When ScMg₂ [#164] is calculated with r2SCAN meta-GGA, the formation energy per atom is 0.00 eV per atom. In the lab, HfCl4 (P2/c) shows a volume of 27.35 Å³/atom (diffraction). When HfCl4 [P2/c] is calculated with r²SCAN+rVV10, the atomic volume is 26.8 Å^3/atom. We ran our DFT code (PBEsol) on C: diamond with 1 N, 2 Si and 1 H added, and 4 C removed, in charge state −1, structure 645117 and found that its relative energy (starting structure = 0) is -0.11 eV. When the +0.5%-strained Rh/Co₂/Re₁/Ag₁ multilayer is calculated with Quantum ESPRESSO (ultrasoft), the φ is 4.92 eV. We ran VASP (PBEsol) on WS2, doped with 10^20.6 cm⁻³ Nb, grown at 1100 °C with anion share 0.75 and found that its log₁₀ of the free-hole density nh in cm⁻³ is 20.60, its acceptor ionisation energy is 0.110 eV and its thermodynamic supersaturation is -0.235 eV. When CsSnI₃ [#63] is calculated with HSE06 hybrid DFT, the computed min. direct gap is 2.23 eV. We ran the learned potential PET-MAD (on structures that it relaxed and DFT didn't) on CaLu2S4 [Imma] (ion: Ca, by: vacancy) and found that its Em for Ca vacancy migration (ML potential) is 0.63 eV. When BaPdAl [#194] is calculated with r2SCAN meta-GGA, the atomic volume is 28.1 Å^3/atom. We ran VASP (PBEsol) on antimony-doped ZnTe (10^17.5 cm⁻³) codoped with sulfur (10^17.5 cm⁻³) and grown at T = 700 °C with anion share 0.5 and found that its log₁₀ of the free-hole density nh in cm⁻³ is 18.00, its acceptor ionisation energy is 0.0632 eV and its thermodynamic supersaturation is -0.318 eV. When YThBi4 [P4mm] is calculated with r²SCAN+rVV10, the net magnetization is 0.00 μB/atom. Experimentally, TlCl3 (C2/m) has a formation enthalpy of -315.2 kJ/mol (298 K). We ran r²SCAN+rVV10 on TlCl₃ [#58] and found that its formation energy per atom is -0.91 eV per atom. Experiment gives K3AlF6 (I41/a) a formation enthalpy of -3326.3 kJ/mol, or -3.4475 eV/atom (298 K). We ran r2SCAN meta-GGA on delta-K₃AlF₆ and found that its formation energy per atom is -3.42 eV per atom. When the H interstitial in AcCuSe₂ [#62] is calculated with r²SCAN, against HSE06's band edges, the distance of the deepest charge transition level from the closer band edge is 0.43 eV, the donor energy level below the bottom of the conduction band is 0.43 eV and the Hi acceptor level above the VBM is 1.01 eV. When β-CaB₄O₇ is calculated with r2SCAN meta-GGA, the bulk modulus K is 144 GPa. When antiperovskite La₃AlN [#221] is calculated with r²SCAN+rVV10, the formation energy per atom is -0.91 eV per atom. We ran r²SCAN+rVV10 on InPb₃ [#221] and found that its net magnetization is 0.00 μB/atom.